Calculated properties

| formula | symmetry | functional | V/N [Å³/atom] | lab value |
|---|---|---|---|---|
| Ta2O5 | C2/c, monoclinic | r2SCAN meta-GGA | 12.1 | Ta2O5 (Pmmm): volume = 12.73 Å³/atom (diffraction) |
| Ca15ZnO16 | F-43m, cubic | r²SCAN0 | 12.3 | - |
| Ca2RhNbO6 | P2_1/c, monoclinic | r²SCANh | 11.6 | - |
| ReMnB4 | Pmma, orthorhombic | r2SCAN meta-GGA | 8.5 | - |
| Ca2LaN2 | P-3m1 | r²SCAN+rVV10 | 22.0 | - |
| Sn3GeO8 | P2/m, monoclinic | r2SCAN meta-GGA | 11.4 | - |
| YPaO4 | R-3m | r2SCAN meta-GGA | 13.2 | - |
| Ba2ZnSe3 | Pnma, orthorhombic | r²SCAN+rVV10 | 29.6 | - |
| Li3MnScTiO6 | C2, monoclinic | r²SCAN+U | 9.8 | - |
| TiV2C2 | Immm, orthorhombic | r2SCAN meta-GGA | 11.1 | - |
| SrMn4(PO4)6 | P2_1, monoclinic | r²SCAN+U | 12.4 | - |
| Cu4Al3Te7 | Imm2, orthorhombic | r2SCAN meta-GGA | 27.1 | - |
| Cu2Ti5O11 | P-1, triclinic | r²SCAN+U | 12.9 | - |
| K3La2V3O12 | Ia-3d, cubic | r2SCAN meta-GGA | 16.1 | - |
| CaNiP2O7 | P2_1/c, monoclinic | r²SCAN+U | 11.9 | CaNiP2O7 (P-1): volume = 11.32 Å³/atom (diffraction) |
| RhCuGa2 | Cmme | r²SCAN+rVV10 | 13.3 | - |